DFT results

Calculations on the point defect Se_Si (site 3 of 5) in 15R-silicon carbide (space group R3m) (1/35 substitution) with GGA-PBEsol yield a calculated widest band gap in the vicinity of the Fermi level of 1.468 eV and a calculated energy gap between occupied and unoccupied states of 0.000 eV. As measured, undoped SiC (15R, R3m) has a band gap of 3.0 eV (indirect). With HSE06+D3(BJ), we obtain for CuI2O6 (space group P21/m) (remark: doubtful) a calculated widest band gap in the vicinity of the Fermi level of 3.473 eV. Calculations on the point defect B_Ga (site 4 of 5) in Al3Ga5N8 (space group R3m) (5% B substitution) with r²SCAN yield a calculated widest band gap in the vicinity of the Fermi level of 2.639 eV and a calculated energy gap between occupied and unoccupied states of 2.639 eV. With HSE12s, we obtain for the neutral point defect V_Se (next to 2 Sn and 1 Ti) in a sheet of S3SeSnTi (36 atoms per supercell) (remark: doubtful) a calculated widest band gap in the vicinity of the Fermi level of 1.270 eV and a calculated energy gap between occupied and unoccupied states of 1.270 eV. Calculations on Ba substituting for Sr in Sr3ScCrO6 (space group R-3c) (16.7% Ba) with HSE (remark: not the ground state) yield a calculated widest band gap in the vicinity of the Fermi level of 4.060 eV, a calculated energy gap between occupied and unoccupied states of 4.060 eV, a total spin magnetic moment of the cell of 6 μ_B and a largest on-site spin moment of 2.549 μ_B. With mBEEF, we obtain for a sheet of Hf3Zr2Se10 a calculated widest band gap in the vicinity of the Fermi level of 1.010 eV and a calculated energy gap between occupied and unoccupied states of 1.010 eV. With HSE, we obtain for HgZnSSe (space group Pm) a calculated widest band gap in the vicinity of the Fermi level of 0.982 eV and a calculated energy gap between occupied and unoccupied states of 0.982 eV. With HSE, we obtain for the point defect Te_Pb in tetragonal perovskite lead titanium oxide (1/8 substitution) a calculated widest band gap in the vicinity of the Fermi level of 2.432 eV, a calculated energy gap between occupied and unoccupied states of 0.271 eV, a total spin magnetic moment of the cell of 2 μ_B and a largest on-site spin moment of 0.288 μ_B. Calculations on the point defect Hg_Cu in stannite CCdTS (1/8 substitution) with HSE yield a calculated widest band gap in the vicinity of the Fermi level of 0.790 eV and a calculated energy gap between occupied and unoccupied states of 0.000 eV. In experiments on undoped Cu2CdSnS4 (I-42m), the band gap is 1.38 eV. Calculations on Sb substituting for Te (6-fold site) in Te4O9 (space group R-3) (1 in 8) with HSE06+D3(BJ) yield a calculated widest band gap in the vicinity of the Fermi level of 3.489 eV and a calculated energy gap between occupied and unoccupied states of 0.000 eV. Calculations on thallium(I) molybdate (space group C2) with HSE yield a calculated widest band gap in the vicinity of the Fermi level of 4.480 eV and a calculated energy gap between occupied and unoccupied states of 4.480 eV. With HSE, we obtain for the neutral point defect Cd_Mg (site 1 of 3) in CdMg3O7Zn3 (space group Cm) (28 atoms per supercell) a calculated widest band gap in the vicinity of the Fermi level of 2.642 eV and a calculated energy gap between occupied and unoccupied states of 2.642 eV. With HSE, we obtain for a freestanding sheet of AlGaSe2 a calculated widest band gap in the vicinity of the Fermi level of 2.765 eV and a calculated energy gap between occupied and unoccupied states of 2.765 eV. Calculations on the point defect Y_V (5-fold site) in vanadia (space group P-1) (1/8 substitution) with HSE (remark: doubtful) yield a calculated widest band gap in the vicinity of the Fermi level of 2.056 eV. Experimentally, undoped V2O5 (Pmmn) has a band gap of 2.24 eV (single crystal, semiconducting state). Calculations on the point defect Sb_As (site 1 of 3) in Al6As5P (space group C222) (1/10 substitution) with LMBJ yield a calculated widest band gap in the vicinity of the Fermi level of 1.895 eV and a calculated energy gap between occupied and unoccupied states of 1.895 eV. Calculations on Cd5S6Zn (space group R3) with r²SCAN yield a calculated widest band gap in the vicinity of the Fermi level of 1.726 eV and a calculated energy gap between occupied and unoccupied states of 1.726 eV. With r²SCAN, we obtain for the point defect In_Cd (next to 4 Te) in Cd3Hg2Se2Te3 (space group Cm) (1/9 substitution) (remark: doubtful) a calculated widest band gap in the vicinity of the Fermi level of 0.203 eV. Calculations on Ag substituting for Ca (site 3 of 3) in CaGeO3 wollastonite (space group P-1) (1 in 6) with r²SCAN yield a calculated widest band gap in the vicinity of the Fermi level of 2.429 eV and a calculated energy gap between occupied and unoccupied states of 0.599 eV. With GW (G0W0@r2SCAN), we obtain for BiCrF6 (space group R-3) a calculated widest band gap in the vicinity of the Fermi level of 5.754 eV and a calculated energy gap between occupied and unoccupied states of 5.754 eV. Calculations on the point defect Pb_Tl in AlF5Tl2 (space group Cmcm) (1/8 substitution) with RS-DDH yield a calculated widest band gap in the vicinity of the Fermi level of 3.481 eV, a calculated energy gap between occupied and unoccupied states of 2.775 eV, a total spin magnetic moment of the cell of 1 μ_B and a largest on-site spin moment of 0.189 μ_B. With DD-r2SCANH, we obtain for Se substituting for O (4-fold site) in M'-YTaO4 (space group P2/c) (12.5% Se) a calculated widest band gap in the vicinity of the Fermi level of 5.080 eV and a calculated energy gap between occupied and unoccupied states of 5.080 eV. Measurements on YTaO4 (P2/c) find an optical gap of 5.1 eV (at an unstated temperature, from absorption and luminescence, on a powder). With GGA-PBEsol, we obtain for the point defect Ag_Au in AuCs4H3 (space group Pmmm) (1/4 substitution) a calculated widest band gap in the vicinity of the Fermi level of 1.243 eV and a calculated energy gap between occupied and unoccupied states of 1.243 eV. With HSEsol, we obtain for the point defect Te_S (next to 3 Cd and 1 Zn) in Cd7S2Se6Zn (space group Pm) (1/4 substitution) a calculated widest band gap in the vicinity of the Fermi level of 1.327 eV and a calculated energy gap between occupied and unoccupied states of 1.327 eV. With HSE, we obtain for a substitutional K impurity at the Rb site in Rb2AsH (space group Cmcm) (1 in 16) a calculated widest band gap in the vicinity of the Fermi level of 1.626 eV and a calculated energy gap between occupied and unoccupied states of 1.626 eV.